Simulation summary

Formula, Space group, Case, Method, Remark, Result, observed
GaAs, -, under uniaxial strain of +1.5% in the [001] direction, GLLB-SC, -, calculated electronic band gap 0.75 eV, "unstrained GaAs (F-43m): band gap 1.42 eV (300 K, bulk)"
CsCl-type VRu, -, [001]–[110] shear strain: +3.6%, r2SCAN, -, average nearest-neighbor distance ⟨dNN⟩ 2.542 Å; minimum first-shell distance around Ru 2.542 Å; maximum first-shell Ru–neighbour separation r_max 2.630 Å, -
VFe2In, Fm-3m, on the lattice of VFe2Al, PBEsol, -, net spin moment 0.00 μB per atom, -
cubic La3YAs4, "Pm-3m, no. 221", -, PBEsol, -, bulk modulus B0 73 GPa, -
hcp Cd, "P63/mmc, no. 194", at p = 4 GPa, r2SCAN, without LO-TO splitting, highest-frequency Γ mode without LO–TO splitting 128 cm^-1, -
rhombohedral RuNbCN, "R3m, no. 160", -, PBEsol, -, C44 23.29 GPa; Poisson's ratio (Voigt–Reuss–Hill average) 0.374, -
InAl2NAs2, I-4m2, -, PBE, -, ΔEf -0.31 eV/atom, -
γ-TiAl, -, under uniaxial strain of +2% in the [110] direction, PBEsol, -, average transverse strain -0.637 %, -
rhombohedral Si5Sn, "R32, no. 155", -, vdW-DF-cx, -, mean atomic volume 18.1 Å³/atom, -
zinc-blende ZnS, "F-43m, no. 216", under uniaxial strain of +1.5% in the [001] direction, HSE06@PBE, -, calculated electronic band gap 3.35 eV, "unstrained ZnS (β, F-43m): band gap 3.6 eV (0 K)"
D022 HfAl3, "I4/mmm, no. 139", -, PBEsol, -, basal-plane ρe-ph at 300 K 9.591 μΩ-cm; phonon-limited resistivity along the c axis at 300 K 10.30 μΩ-cm; electron-phonon interaction constant lambda 0.202; electron mean free path λ (300 K) 16.36 nm, -
cubic ReO3, Pm-3m, at 20 GPa, r2SCAN, -, density of states within about 0.2 eV of the Fermi energy 0.193 states/eV per atom; average Fermi velocity 9.605 10⁵ m/s, -
GaAl2AsP2, P3m1, -, WC, -, calculated electronic band gap 1.32 eV, -
w-BN, P63mc, at 9 GPa, non-SCC DFTB (tight binding), -, mean atomic volume 6.2 Å³/atom, BN (F-43m) at ambient pressure: volume 5.91 Å³/atom (diffraction)
tetragonal LuAu2, "I4/mmm, no. 139", same cell size and shape as ScAu2, CHGNet 0.3.0 (machine-learned potential), -, bulk modulus B0 151 GPa, -
2H-YCuO2, -, -, LDA, -, bulk modulus B0 139 GPa, -
ZnO, -, -, PBE, -, conduction-band effective mass 0.15 m_0, electron mass 0.24 m_e (wurtzite)
fluorite CaF2, -, -1% isotropic strain within the (001) plane, PBEsol, -, "minimum optical phonon frequency ω_min at the Γ point (imaginary modes negative) 262.5 cm^-1; average lattice thermal conductivity at 300 K 10.62 W m⁻¹ K⁻¹; in-plane (⊥ c) lattice thermal conductivity at 300 K 10.66 W m⁻¹ K⁻¹; c-axis lattice thermal conductivity at 300 K 10.55 W m⁻¹ K⁻¹; isotopically pure lattice thermal conductivity κ_pure at 300 K, averaged over x, y and z 10.68 W m⁻¹ K⁻¹", "unstrained CaF2 (Fm-3m): thermal conductivity 10 W/(m K) (295 K), thermal conductivity 10 W/(m K) (300 K); unstrained CaF2 (fluorite, Fm-3m): thermal conductivity 9.5 W/(m K) (298 K, natural)"
rhombohedral CaCdC2O6, "R-3, no. 148", -, MS2, -, conduction-band effective mass 0.80 m_0, -
tetragonal SrWSe4, "I41/a, no. 88", -, PBE, -, reciprocal of the direction-averaged inverse hole effective mass 1.137 m_0, -
c-BP, -, -, PBEsol, -, "average lattice thermal conductivity at 300 K 505.3 W m⁻¹ K⁻¹; isotopically pure lattice thermal conductivity κ_pure at 300 K, averaged over x, y and z 565.4 W m⁻¹ K⁻¹", thermal conductivity 350 W/(m K) (300 K)
C15 CaIr2, -, -, PBE, -, density of states within about 0.2 eV of the Fermi energy 1.018 states/eV per atom, -
cubic perovskite CsCdF3, Pm-3m, +2% biaxial strain in the (001) plane, PET-OMat-S (machine-learned potential), -, mean atomic volume 19.5 Å³/atom, -
tetragonal MoZrN2, "P4/nmm, no. 129", -, SevenNet-0 (machine-learned potential), -, minimum optical phonon frequency ω_min at the Γ point (imaginary modes negative) 51.78 cm^-1, -
trigonal GaBNP, "P3m1, no. 156", +1.2% isotropic strain within the (0001) plane, PBEsol, -, bulk modulus B0 153 GPa, -
omega-phase Ti, -, -, PET-MAD-S 1.6 (machine-learned potential), -, mean atomic volume 17.1 Å³/atom, Ti (P63/mmc): volume 17.66 Å³/atom (diffraction)
NaCl-type ZrB, Fm-3m, on the lattice of ZrC, TPSS, -, calculated electronic band gap 0.00 eV, "unstrained ZrB (cubic, Fm-3m): band gap 0 eV (a metal, no gap)"
tetragonal Na2PtH4, "I4/mmm, no. 139", -1% isotropic strain within the (001) plane, r2SCAN, -, mean atomic volume 12.6 Å³/atom, unstrained Na2PtH4 (I4/mmm): volume 13.49 Å³/atom (diffraction)
trigonal In2AlAs3, "P-3m1, no. 164", -, PBEsol, without LO-TO splitting, highest-frequency Γ mode without LO–TO splitting 228 cm^-1, -
SrGaSnH, P3m1, -, LDA, -, calculated electronic band gap 0.44 eV, -
rock-salt RbCl, Fm-3m, at 2 GPa, HSE06@PBE, -, calculated electronic band gap 6.66 eV, RbCl (Fm-3m) at ambient pressure: band gap 8.29 eV
macedonite (PbTiO3), -, at p = 10 GPa, PET-OMAD-S (machine-learned potential), -, "C44 67.36 GPa; Poisson's ratio (Voigt–Reuss–Hill average) 0.313; isotropic aggregate VP 5.760 km/s; speed of sound (shear waves, polycrystal) 3.007 km/s; elastic Debye temperature θD 443.2 K", "PbTiO3 (P4mm) at ambient pressure: C44 65 GPa (single crystal, Brillouin scattering); PbTiO3 (perovskite, P4mm) at ambient pressure: Poisson's ratio 0.2 (ceramic, approximate); PbTiO3 (P4mm) at ambient pressure: Debye temperature 337 K (polycrystal, calorimetric, specific heat)"